Computed values

Q: What does optB88-vdW give for ZrVSn (space group P4/nmm, no. 129)?
A: The volume is 19.6 A^3/atom.

Task: estimate the EAM (force field) result for ZrTiAg (space group P4/nmm, no. 129).
Answer: volume 19.7 A^3/atom

Task: estimate the DFT-LDA result for Ag2HgPbSe2Te2 (space group Fmm2, no. 42).
Answer: volume 30.0 A^3/atom

Q: What does GGA-PBEsol give for HfZrTi2N4 (space group Pmm2)?
A: The volume is 10.5 A^3/atom.

Task: estimate the OFR2 result for Y3ScO (space group Pm-3m).
Answer: volume 22.6 A^3/atom

Q: What does DFT-LDA give for alpha-Sn (space group Fd-3m, no. 227) (under biaxial strain of -1.2% in the (001) plane)?
A: The volume is 33.6 A^3/atom.
Experiment gives unstrained Sn (Fd-3m) a volume of 34.19 Å³/atom (diffraction).

Q: What does PET-MAD-S 1.6 (machine-learned potential) give for RbSrH2F (space group P4/mmm)?
A: The volume is 21.7 A^3/atom.

Task: estimate the HSE result for CoPt3 (space group R-3m, no. 166).
Answer: volume 14.7 A^3/atom
As measured, CoPt3 (Pm-3m) has a volume of 14.06 Å³/atom (diffraction).

Q: What does SG4 give for RhSi2 (space group Fm-3m, no. 225)?
A: The volume is 14.8 A^3/atom.

Task: estimate the r²SCAN result for In4GeSb2Te (space group I-42m, no. 121).
Answer: volume 34.0 A^3/atom

Task: estimate the MACE-MPA-0 (machine-learned potential) result for RuPd5 (space group P-62m) (+1.5% uniaxial strain along [11-20]).
Answer: volume 15.2 A^3/atom

Task: estimate the Stillinger-Weber (force field) result for CdZn3S3Te (space group Cm).
Answer: volume 23.1 A^3/atom

Q: What does PET-OMAD-S (machine-learned potential) give for InP (space group P-6m2, no. 187)?
A: The volume is 21.1 A^3/atom.
Experimentally, InP (F-43m) has a volume of 25.03 Å³/atom (diffraction).

Q: What does r²SCAN give for CdBiO2I (space group I4mm, no. 107)?
A: The volume is 21.0 A^3/atom.

Task: estimate the PET-OMAD-S (machine-learned potential) result for rock-salt InSe (space group Fm-3m) (+2% uniaxial strain along [001]).
Answer: volume 24.7 A^3/atom

Q: What does HSE give for YLaSi2 (space group Pmc21, no. 26)?
A: The volume is 23.7 A^3/atom.

Q: What does SevenNet-l3i5 (machine-learned potential) give for Ta2VCN2 (space group Ama2, no. 40)?
A: The volume is 11.0 A^3/atom.

Task: estimate the DFT-LDA result for CoPdP (space group P4/nmm, no. 129).
Answer: volume 11.9 A^3/atom

Q: What does DFT-LDA give for MnCu2Ga (space group Fm-3m)?
A: The volume is 12.0 A^3/atom.

Task: estimate the r²SCAN result for BaCuGe3 (space group I4mm, no. 107).
Answer: volume 21.2 A^3/atom

Task: estimate the PET-OMat-S (machine-learned potential) result for In2Ga3BSb6 (space group Pmm2, no. 25).
Answer: volume 29.8 A^3/atom

Q: What does PET-OMat-S (machine-learned potential) give for Ti2NiAl3 (space group P3m1, no. 156)?
A: The volume is 15.5 A^3/atom.

Q: What does vdW-DF3-opt1 give for InGeGaTe3 (space group P3m1, no. 156)?
A: The volume is 27.1 A^3/atom.

Q: What does MACE-MPA-0 (machine-learned potential) give for MgCdZn2Se2S2 (space group C2, no. 5) (under biaxial strain of -2.25% in the (001) plane)?
A: The volume is 23.7 A^3/atom.

Task: estimate the r²SCAN result for Cd4HgZnS6 (space group P3m1, no. 156).
Answer: volume 24.5 A^3/atom

Task: estimate the r2SCAN+rVV10 result for K2LiScI2Br4 (space group I4/m, no. 87) (under biaxial strain of +0.75% in the (110) plane).
Answer: volume 31.4 A^3/atom

Q: What does GGA-PBEsol give for IrPdCuAl (space group F-43m, no. 216) (-0.5% strain applied along the [110] axis)?
A: The volume is 13.2 A^3/atom.

Q: What does non-SCC DFTB (tight binding) give for beta-cristobalite SiO2 (space group I-42d, no. 122) (under biaxial strain of +0.8% in the (001) plane)?
A: The volume is 14.3 A^3/atom.
When unstrained SiO2 (P3221) is measured, the volume is 12.57 Å³/atom (diffraction).

Q: What does MS-PBEl give for Ti6C (space group Cmmm)?
A: The volume is 15.7 A^3/atom.

Q: What does GGA-PBEsol give for Pb4Se2STe (space group Cm)?
A: The volume is 28.9 A^3/atom.

Task: estimate the r2SCAN+rVV10 result for Ni2CuIn3 (space group Cmmm).
Answer: volume 17.2 A^3/atom

Q: What does vdW-DF-cx give for Mg3ZnO4 (space group P4/nmm, no. 129) (under biaxial strain of -1.5% in the (001) plane)?
A: The volume is 9.5 A^3/atom.